First-principles data

| Crystal | Symmetry | System | Functional | Remark | Result | observed |
|---|---|---|---|---|---|---|
| V6WFe | Amm2 | +1% biaxial strain in the (001) plane | r2SCAN+rVV10 | - | V/N 13.1 Å³ per atom | - |
| HfZrSi4C6 | Cm | - | DFT-r2SCAN | - | V/N 12.1 Å³ per atom | - |
| manganese tin selenide (Mn3Sn2Se2) | No. 166 | no spin | DFT-PBEsol | - | V/N 16.4 Å³ per atom | - |
| Cr-Co compound Cr3Co | No. 223 | +0.8% uniaxial strain along [001] | HSEsol | - | calculated electronic band gap 0.00 eV | - |
| zinc nitride (ZnN6) | No. 5 | at 4 GPa | DFT-HSE06 | - | calculated electronic band gap 4.11 eV | - |
| Be4MgSSe4 | No. 160 | +2% biaxial strain in the (10-10) plane | DFT-r2SCAN | - | directional harmonic mean hole mass ⟨1/mh*⟩⁻¹ 0.617 m₀; strain energy 7.014 meV atom⁻¹; average in-plane stress (tensile positive) 3.052 GPa | - |
| Ga3Se2Te2 | No. 12 | - | r2SCAN+rVV10 | - | V/N 23.7 Å³ per atom | - |
| Ti3Ni4Ge4 | Immm | - | PET-OMat-S (machine-learned potential) | - | V/N 14.0 Å³ per atom | - |
| Co-Pd-Ni compound CoPdNi3 | No. 44 | - | MACE-MPA-0 (machine-learned potential) | without LO-TO splitting | highest phonon wavenumber at q = 0 (without LO–TO splitting) 236 1/cm | - |
| ruthenium antimonide (RuSb) | No. 62 | - | CHGNet 0.3.0 (machine-learned potential) | doubtful: it relaxed to a cell whose proportions differ from the given one's by over 8% | V/N 18.7 Å³ per atom | volume = 18.15 Å³/atom (diffraction) |
| Ru-Ti-Al compound RuTi4Al5 | No. 123 | - | DFT-HSE06 | - | mean density of states in a window of roughly ±0.2 eV centred on EF 0.527 states/eV per atom; shear modulus (VRH average) 80.29 GPa; Hill-averaged Young's modulus 199.8 GPa; elastic tensor component C11 238.1 GPa; elastic tensor component C12 71.89 GPa; elastic tensor component C13 100.8 GPa | - |
| AsK4MgP | No. 160 | - | PET-OMat-S (machine-learned potential) | - | elastic tensor component C44 6.41 GPa; Voigt-Reuss-Hill Poisson ratio ν_VRH 0.265; longitudinal wave speed cL in a polycrystal 3.797 km s⁻¹; transverse elastic wave velocity in the polycrystal 2.149 km s⁻¹; Debye temperature from elastic wave velocities 210.7 K | - |
| titanium zirconium sulfide (Ti3ZrS8) | No. 166 | - | mTASK | - | calculated lowest direct bandgap 0.810 eV | - |
| magnesium indium bromide (MgInBr3) | No. 62 | - | DFT (LDA) | - | formation energy from the elements -1.44 eV atom⁻¹ | - |
| BiMgSSe | No. 160 | - | WC | - | calculated electronic band gap 0.00 eV | - |
| COS | R3m | +1% biaxial strain in the (10-10) plane | r2SCAN+rVV10 | - | calculated lowest direct bandgap 5.140 eV | - |